Simulation summary

CuPt-ordered GaAlAs2 (R3m) / r2SCANh / volume: 22.7 Å³/atom
CeYSb2 (R-3m) / the free ion's multiplets / effective paramagnetic moment μ_eff of the isolated f-electron ion at 300 K: 2.6 Bohr magnetons
Sc2WO6 (P321), neutral O vacancy, O-rich / r2SCAN / formation enthalpy: 6.16 eV
Ce2Co3Ga (P63/mmc) / r2SCAN / K_0: 87 GPa
K2Ba2MgHf2O5F6 (P4/nmm) / HSE06 / calculated direct band gap: 5.67 eV
Sc4ZrN5 (I4/m) / r2SCAN+rVV10 / magnetic moment: 0.00 μB/atom
barium tellurate (BaTeO4) (Pbcn) / r2SCAN / volume: 17.2 Å³/atom; vs expt.: BaTeO4 (P21/c): volume = 16.71 Å³/atom (295 K, diffraction)
ZnMnAs2O7 (P21/c) / r2SCAN+U / calculated electronic band gap: 2.02 eV
Na2Th3Ge3 (P63/mcm), (11-20) surface / r2SCAN+rVV10 / surface formation energy: 1.00 J m-2
Fe5Al4O2N3 (P-4m2), elements: metals / r2SCAN / formation energy of the most stable exchange antisite pair: 2.31 eV
Ag16Cd7PtSi8Se24S8 (Cm) / HSEsol / calculated electronic band gap: 0.99 eV
Li3Ta3B8 (R-3m) / r2SCAN / volume: 10.8 Å³/atom
In7GaO12 (R-3) / HSE06 / calculated electronic band gap: 2.80 eV
barium pyroborate (Ba2B2O5) (P21/c) / r2SCAN (remark: with most of the surface rearranged) / surface energy weighted by Wulff facet area fractions: 0.52 J m-2 / percentage area of the main crystallographic form in the equilibrium habit: 41 % / flatness of the crystal's equilibrium form: 1.61 / elongation of the equilibrium crystal shape: 1.24 / sphericity of the Wulff shape: 0.80 / energy of formation of a 5 nm nanocrystal: -2.896 eV atom⁻¹
La4O4TeSe (P4/mmm) / r2SCAN / shear modulus G: 25 GPa / Young's modulus: 68 GPa
CdAlBS4 (I-4) / r2SCAN+rVV10 / density: 3.46 g/cm³ / decomposition energy ΔE_d (compound minus competing phases): 31 meV per atom / energy of cohesion: 4.21 eV atom⁻¹